{"formula": "tetragonal RbCuC2", "sg": "No. 131", "xc": "r2SCAN meta-GGA", "volume [Å³/atom]": 25.0, "experiment": "volume = 25.13 Å³/atom (diffraction)"}
{"formula": "orthorhombic TaMnFe", "sg": "No. 74", "xc": "PET-OMat-S (machine-learned potential)", "incompressibility [GPa]": 192}
{"formula": "monoclinic FeRuN4", "sg": "No. 10", "case": "superlattice period 1 + 1", "xc": "PET-OMat-S (machine-learned potential)", "incompressibility [GPa]": 272}
{"formula": "KAu2As", "sg": "I-42d", "xc": "SCAN", "hole effective mass (harmonic mean over directions) [m₀]": 0.285}
{"formula": "monoclinic ordered In0.25Ga0.25Al0.5Sb0.5As0.5", "sg": "No. 3", "case": "superlattice period 1 + 1", "xc": "r2SCAN meta-GGA", "formation energy per atom [eV/atom]": 0.02}
{"formula": "orthorhombic Ti6GeSb", "sg": "No. 38", "case": "superlattice period 1 + 1", "xc": "SCAN", "density of electronic states g(E) within roughly 0.4 eV on either side of the Fermi level [states/eV per atom]": 0.932}
{"formula": "hexagonal YSiGe", "sg": "No. 191", "case": "superlattice period 2 + 2", "xc": "HSE12s", "volume [Å³/atom]": 20.3}
{"formula": "tetragonal gallium(III) telluride", "sg": "No. 109", "xc": "DFT (PBEsol)", "hole effective mass (harmonic mean over directions) [m₀]": 0.285, "median of the optical transition energies [eV]": 3.897, "experiment": "Ga2Te3 (α, cubic, F-43m): hole mass = 0.23 m_e"}
{"formula": "monoclinic ordered Ag2SiTe0.5S0.5Se2", "sg": "No. 8", "case": "superlattice period 1 + 1", "xc": "B3PW91", "calculated E_gap [eV]": 2.11}
{"formula": "tetragonal ZrNbGa", "sg": "No. 129", "xc": "r2SCAN meta-GGA", "density of electronic states g(E) within roughly 0.4 eV on either side of the Fermi level [states/eV per atom]": 0.770}
{"formula": "monoclinic ordered Mo0.5W0.5Si0.5Ge1.5", "sg": "No. 8", "case": "superlattice period 2 + 2", "xc": "DFT-LDA", "remark": "doubtful: it includes the strain energy of another functional's geometry", "formation energy per atom [eV/atom]": -0.21}
{"formula": "tetragonal Al3SbTe2", "sg": "No. 139", "xc": "BLYP", "remark": "doubtful: it includes the strain energy of another functional's geometry", "formation energy per atom [eV/atom]": -0.18}